| Formula | Symmetry | System | measured | Theory | Volume [Å³/atom] |
|---|---|---|---|---|---|
| RhPtNiAl₃ | P4mm, no. 99 | - | - | DFT-r2SCAN | 13.1 |
| CsCl-type YMg | - | - | volume = 27.65 Å³/atom (diffraction) | AM05 | 26.8 |
| rhombohedral Sb | R-3m | +1% uniaxial strain along [1-100] | unstrained Sb (R-3m): volume = 30.21 Å³/atom (299 K, diffraction) | DFT-PBEsol | 29.9 |
| TiRhAl2 | P4/mmm | - | - | MACE-MPA-0 (machine-learned potential) | 14.9 |
| NaCl-type scandium monosulfide | - | +2.4% uniaxial deformation along [001] | unstrained ScS (Fm-3m): volume = 17.23 Å³/atom (diffraction) | DFT-r2SCAN | 18.0 |
| Ag₃Ga | P-3m1, no. 164 | - | - | CHGNet 0.3.0 (machine-learned potential) | 17.8 |
| γ-copper(I) bromide | F-43m, no. 216 | - | volume = 23.03 Å³/atom (diffraction) | DFT-PBEsol | 21.8 |
| fluorite-type AuIn₂ | - | +1% equibiaxial strain in (111) | unstrained AuIn2 (Fm-3m): volume = 22.91 Å³/atom (diffraction) | RPBE | 26.8 |
| sodium hexafluoroantimonate | Fm-3m, no. 225 | at 6 gigapascals | NaSbF6 (Fm-3m) at ambient pressure: volume = 17.13 Å³/atom (diffraction) | DFT-PBEsol | 16.0 |
| aluminum arsenide | - | - | volume = 22.67 Å³/atom (diffraction) | DFT-PBEsol | 22.9 |
| InPS₄ | I-4, no. 82 | - | volume = 23.87 Å³/atom (diffraction) | AM05 | 25.2 |
| zinc-blende ZnO | - | - | ZnO (P63mc): volume = 11.90 Å³/atom (293 K, diffraction) | DFT-PBE | 12.3 |
| BN | P-6m2 | -4.5% biaxial strain in the (0001) plane | unstrained BN (F-43m): volume = 5.91 Å³/atom (diffraction) | rev-vdW-DF2 | 8.1 |
| ZrTiC | R3m, no. 160 | - | - | DFT-r2SCAN | 15.2 |
| lanthanum aluminum germanide | I4₁md, no. 109 | at 0.5 gigapascals | LaAlGe (I41md) at ambient pressure: volume = 23.23 Å³/atom (diffraction) | PET-OMat-S (machine-learned potential) | 23.5 |
| 2H-silicon carbide | P6₃mc, no. 186 | +2.4% uniaxial deformation along [0001] | unstrained SiC (P63mc): volume = 10.34 Å³/atom (diffraction) | DFT-PBEsol | 10.6 |